Calculated properties

| compound | space group | case | theory | result | experiment |
|---|---|---|---|---|---|
| nickel | #223 | - | r²SCAN+rVV10 | density of states within about 0.2 eV of the Fermi energy 1.931 states/eV per atom; spin polarisation in the vicinity of the Fermi level -85.67 %; max. atomic spin moment ms 0.753 μ_B | Ni (fcc, Fm-3m): ordered moment = 0.6 μB (for Ni, 0 K, neutron diffraction) |
| Ca10CuAg | #139 | - | DFT (PBEsol) | density of states within about 0.4 eV of the Fermi energy 1.040 states/eV per atom; polycrystalline shear modulus in the Voigt-Reuss-Hill approximation 11.12 GPa; aggregate Young's modulus Y (VRH) 28.59 GPa; highest Γ-point phonon frequency of the simulation cell 185.7 cm-1; E_mix (ref. Ca5Ag and Ca5Cu, both P4/mmm) 2.164 meV atom⁻¹; Poisson's ratio (Hill) 0.285 | - |
| BeZnTe2 | #160 | +2.4% biaxial strain in the (0001) plane, other dimensions held | HSE06 hybrid DFT | calculated E_gap 2.78 eV | - |
| Ba2Ca2Zn2Bi3As | Cm | - | r2SCAN meta-GGA | hole effective mass (harmonic mean over directions) 0.172 m_e; highest Γ-point phonon frequency of the simulation cell 211.9 cm-1; E_mix (ref. BaCaZnBi2 and BaCaZnAs2, both Cmc21) 29.17 meV atom⁻¹ | - |
| SrCa2Te3 | #164 | - | OFR2 | hole effective mass (harmonic mean over directions) 0.353 m_e | - |
| MgYCu2 | #225 | - | DFT (PBEsol) | volume 17.7 Å³/atom | - |
| Mg6Ir2Rh | #164 | - | SCAN | volume 16.0 Å³/atom | - |
| GeBi2Te4 | #166 | -0.5% uniaxial strain along [0001] | GFN1-xTB (tight binding) | volume 28.1 Å³/atom | unstrained GeBi2Te4 (R-3m): volume = 29.61 Å³/atom (diffraction) |
| Fe2Ga2Si | #12 | - | DFT (PBEsol) | volume 12.8 Å³/atom | - |
| La3SbTe2 | Immm | - | HISS+SOC | density of states within about 0.2 eV of the Fermi energy 0.419 states/eV per atom | - |
| GaAlS2Se | #8 | - | QSGW | calculated E_gap 3.93 eV | - |
| Cs2AgTaSe4 | Fddd | +2% uniaxial strain along [010] | DFT (PBEsol) | longest center-to-vertex distance in the Ag coordination polyhedron 2.614 Å; average Poisson strain -0.495 % | - |